[GGA-PBE] TiSi2C3 [I-4m2], +2% biaxial strain in the (001) plane: strain perpendicular to the (001) plane = -1.672 %
[PET-MAD-S 1.6 (machine-learned potential)] NbMo5 [Cmmm], +2% biaxial strain in the (001) plane: average volume per atom = 17 Å3/atom
[GGA-PBE] CuNbO3 [C2/m]: shortest distance between copper and a neighbouring atom = 1.856 Å
[AM05] SrSc2NbO6 [R32]: density of states at the Fermi energy = 0.584 states/eV per atom
[GGA-PBEsol] SnGe2Si3N8 [C2/m], +3.6% [100] uniaxial strain (remark: doubtful): static dielectric constant = 17
[GGA-PBE] ZrMnAl [Amm2]: net magnetic moment μ = 0.3 Bohr magnetons per atom
[r²SCAN] Cs5AgTe3 [P-62m]: average volume per atom = 55 Å3/atom
[GGA-PBE] InGaAsSb [Pmm2], -2.4% [100] uniaxial strain: strain energy = 3.963 meV/atom, axial stress under uniaxial loading (tensile positive) = -1.742 GPa
[GGA-PBEsol] Nd2ZnO4 [I4/mmm]: E_f = -2.8 eV atom⁻¹
[PET-OMat-S (machine-learned potential)] CaMg2 [P6_3/mmc]: B0 = 29 GPa; vs lab value: bulk modulus = 28.9 GPa
[HSE] ordered Si0.5Ge0.5 [Imm2]: calculated band gap = 1.0 eV; vs lab value: Si0.5Ge0.5 (alloy, amorphous): optical gap = 1.45 eV (film, hydrogenated a-Si,Ge:H, about 50 at.% Ge, glow discharge, Tauc plot)
[GW (G0W0 from PBE)] sodium niobate [Amm2]: calculated band gap = 3.4 eV; vs lab value: NaNbO3 (Pbcm): band gap = 3.26 eV
[GGA-PBE] Au2AgIn [P-6m2], under 0.5 GPa pressure: average DOS within approximately ±0.4 eV of the Fermi level = 0.335 states/eV per atom
[WC] wurtzite ZnO [P63mc], +1.5% biaxial strain in the (0001) plane: softest optical mode frequency at q = 0 (negative if unstable) = 110.2 cm⁻¹
[GGA-PBEsol] RbBi2 [Fd-3m]: density = 7.715 g/cm^3, mean NN distance = 3.565 Å, unit-cell edge length a = 9.535 Å, average distance from the Rb site to its 16 nearest neighbors = 3.997 Å; vs lab value: a = 9.586 Å (cubic MgCu2-type Laves phase, time-of-flight neutron powder diffraction)
[rev-vdW-DF2] ordered GeS0.125Se0.875 [Cm], (001) plane strained biaxially by +1.6%: unit-cell edge length a = 8.928 Å, unit cell dimension b = 7.841 Å, c = 10.85 Å, density = 5.097 g/cm^3, mean NN distance = 2.554 Å, min. S–1NN distance = 2.446 Å
[PET-MAD-S 1.6 (machine-learned potential)] face-centered cubic niobium: average volume per atom = 19 Å3/atom; vs lab value: Nb (Im-3m): volume = 18.56 Å³/atom (diffraction)
[GGA-PBEsol] La2TiMnO6 [P4/mmm] (remark: doubtful: it includes the strain energy of another functional's geometry): E_f = -3.0 eV atom⁻¹
[r²SCAN] ZrTi2Nb2N5 [Imm2] (remark: doubtful: it includes the strain energy of another functional's geometry): E_f = -1.6 eV atom⁻¹
[MACE-MPA-0 (machine-learned potential)] MoCoZn2 [P4/mmm], +2.25% shear, axes [001] and [110]: strain energy = 1.970 meV/atom, stress in shear = 2.059 GPa
[GGA-PBEsol] ferroelectric LiTaO3 [R3c], started as R3c: calculated band gap = 3.7 eV; vs lab value: band gap = 4.7 eV
[GGA-PBE] ordered GaP0.875As0.125 [F-43m], (111) biaxial strain, ε∥ = +2.25%, ε⊥ = 0: strain energy = 10.96 meV/atom
[GW (G0W0 from PBE)] Mo2S2SeTe [P3m1], (0001) biaxial strain, ε∥ = -3%, ε⊥ = 0: calculated band gap = 0.8 eV
[rev-vdW-DF2] Mo3ReTe8 [Pmm2]: average DOS within approximately ±0.4 eV of the Fermi level = 0.239 states/eV per atom